formula, space group, case, method, bulk modulus B [GPa], measured
galena (PbS), Fm-3m, at 3 GPa, PBEsol, 73, "PbS (galena, Fm-3m) at ambient pressure: bulk modulus 59.3 GPa (single crystal, 298 K, from single-crystal elastic constants)"
marcasite-type FeSe₂, "Pnnm, no. 58", -, PET-OMAD-S (machine-learned potential), 127, "bulk modulus 114.1 GPa (marcasite, single crystal, 298 K, third-order Birch-Murnaghan fit, K0' fixed at 4.6, single-crystal X-ray diffraction)"
TaMo₂, "I4/mmm, no. 139", -, MACE-MPA-0 (machine-learned potential), 315, -
ScOs2, P63/mmc, -, PET-OMAD-S (machine-learned potential), 238, -
GaYN2, P-4m2, -, PBEsol, 137, -
Hg₂SSe, "P3m1, no. 156", -, Stillinger-Weber (force field), 59, -
L10 PdAu, P4/mmm, -, PBEsol, 190, -
rock-salt SrSe, -, -, PBE, 41, "bulk modulus 46.7 GPa (298 K, isothermal)"
PtAl3, P-6m2, -, PET-OMAD-S (machine-learned potential), 105, -
Ru3Cu, P-6m2, -, r2SCAN, 268, -
rock-salt SrS, "Fm-3m, no. 225", -, PBE, 49, bulk modulus 58 GPa (powder)
LaRu₂Si₂, "Fmmm, no. 69", -, PBEsol, 138, -
matlockite-type BaFI, "P4/nmm, no. 129", -, PET-OMAD-S (machine-learned potential), 29, "bulk modulus 36 GPa (powder, high-pressure X-ray diffraction)"
2H-SiC, -, (0001)-plane biaxial strain: -1.5%, PBEsol, 246, "unstrained SiC (3C, F-43m): bulk modulus 227 GPa (Raman)"
B2 ScMg, -, -, PET-MAD-S 1.6 (machine-learned potential), 52, -
tetragonal BaWO₄, -, -, PET-OMAD-S (machine-learned potential), 60, "bulk modulus 52 GPa (scheelite, 300 K, powder x-ray diffraction under pressure)"
LaPb₃Te₄, "Pm-3m, no. 221", -, PBEsol, 46, -
MgGeN₂, "P3m1, no. 156", -, PET-MAD-S 1.6 (machine-learned potential), 137, -
VNb, "Pm-3m, no. 221", -, PBEsol, 186, "VNb (alloy, Im-3m): bulk modulus 153.8 GPa (from elastic constants measured by in-situ neutron diffraction)"
Hf, "P6/mmm, no. 191", -, PET-OMat-S (machine-learned potential), 96, Hf (P63/mmc): bulk modulus 109 GPa
In₂GaAs₂Sb, "I-4m2, no. 119", -, MACE-MPA-0 (machine-learned potential), 49, -
B1 PbSe, -, -, PBE, 47, "bulk modulus 47.9 GPa (rock salt, 298 K, high-pressure neutron powder diffraction)"
Hg₄SeTe₃, "P-4m2, no. 115", -, PBEsol, 44, -
rock-salt CaS, Fm-3m, -, PBEsol, 62, bulk modulus 64 GPa